First-principles data

* PdTe₄ in Pmna: r²SCAN+rVV10 average volume per atom 28.2 Å3/atom
* Rh₇Nb₃ in Cmmm: DFT (r2SCAN) average volume per atom 14.7 Å3/atom
* K3Ag2 in C2/c: revTPSS average volume per atom 38.4 Å3/atom
* BaZr6O13 in P-1: r²SCANh average volume per atom 13.9 Å3/atom
* Ni5Zn2Sn in Cmmm: DFT (r2SCAN) average volume per atom 12.2 Å3/atom
* SnZnLa in P6₃/mmc: DFT (r2SCAN) average volume per atom 26.3 Å3/atom
* Al₂Cu₂Se₃S in C2: hybrid DFT (HSE06) average volume per atom 21.1 Å3/atom
* CsTe4Se2 in P1: r²SCAN+rVV10 average volume per atom 37.5 Å3/atom
* Zn₂BaO₃ in Cmc2₁: DFT (r2SCAN) average volume per atom 14.9 Å3/atom
* Tm2O2(CN2) in P-3m1: r²SCAN+rVV10 average volume per atom 13.1 Å3/atom
* NbKSi₂O₇ in P4bm: hybrid DFT (HSE06) average volume per atom 14.3 Å3/atom [experimental value: volume = 14.13 Å³/atom (diffraction)]
* Bi₅InHg₂ in Cm: r²SCAN+rVV10 average volume per atom 30.1 Å3/atom
* Nb4NiBi2 in I4/mcm: revTPSS average volume per atom 19.4 Å3/atom
* sulvanite-type copper tantalum selenide: r²SCAN+rVV10 average volume per atom 22.1 Å3/atom
* CoBaKF₆ in F4̄3m: r²SCAN+U average volume per atom 14.3 Å3/atom
* In₃CdLi₄ in P4̄m2: r²SCAN+rVV10 average volume per atom 19.0 Å3/atom
* AuRhLaGe₂ in P4/nmm: DFT (r2SCAN) average volume per atom 19.8 Å3/atom
* pyrophanite (manganese titanate): r²SCAN+U average volume per atom 10.9 Å3/atom [experimental value: volume = 10.89 Å³/atom (diffraction)]
* Na₂KAsO₄ in I4̄2m: DFT (r2SCAN) average volume per atom 14.8 Å3/atom
* Sn₃RbAs₃ in Pnma: r²SCAN+rVV10 average volume per atom 29.9 Å3/atom
* CdMgGe₂P₄ in I4̄: r²SCAN+rVV10 average volume per atom 22.0 Å3/atom
* lithium tantalate in R3̄c: B3LYP average volume per atom 10.8 Å3/atom [experimental value: LiTaO3 (R3c): volume = 10.56 Å³/atom (diffraction)]
* Sc₂La₂Si₂O in I4/mmm: DFT (PBEsol) average volume per atom 20.8 Å3/atom
* Zr4BN2 in R-3m: DFT (r2SCAN) average volume per atom 14.4 Å3/atom